First-principles data

* As16O41 [P1]: r²SCAN atomic volume 12.2 A^3/atom
* CoGaNbS4 [P21/m]: r2SCAN+rVV10 atomic volume 19.4 A^3/atom
* Ba2O(O2) [C2/m]: r²SCAN atomic volume 19.0 A^3/atom
* B2O3 [I213]: r²SCAN atomic volume 43.7 A^3/atom [experiment: B2O3 (P3121): volume = 9.05 Å³/atom (diffraction)]
* Mo5P3 [Pmmn]: r2SCAN+rVV10 atomic volume 14.7 A^3/atom
* LuMoGe [P4/nmm]: r²SCAN atomic volume 18.8 A^3/atom
* AgZn5C3 [Pmc21], spin-unpolarized: r²SCAN atomic volume 13.3 A^3/atom
* Sr2MgAlN3 [P21/c]: r²SCAN atomic volume 14.8 A^3/atom
* Bi2IrSe5 [P-1]: r2SCAN+rVV10 atomic volume 27.2 A^3/atom
* VSCl [P21/m]: r2SCAN+rVV10 atomic volume 19.9 A^3/atom
* Ga2CrO5 [C2/m]: r2SCAN+U atomic volume 9.9 A^3/atom
* arsenic tritelluride [P63]: r2SCAN+D4 atomic volume 34.6 A^3/atom [experiment: As2Te3 (C2/m): volume = 28.35 Å³/atom (300 K, diffraction)]
* TiSeF8 [P21/c]: r2SCAN+rVV10 atomic volume 14.0 A^3/atom
* Ga2C4N4(N2)(CN2)2 [Cmcm]: r2SCAN+rVV10 atomic volume 12.1 A^3/atom
* Ge2As2Te5 [P-3m1]: r2SCAN+D4 atomic volume 28.6 A^3/atom
* TlPr2MnTe5 [C2/m]: r²SCAN atomic volume 36.8 A^3/atom